| Crystal | Space group | Case | lab value | Functional | Calculated direct gap E_g^dir [eV] |
|---|---|---|---|---|---|
| BaIn2O4 | P21/c | on the r2SCAN structure | band gap 2.8 eV (monoclinic, powder, diffuse reflectance) | GLLB-SC | 3.01 |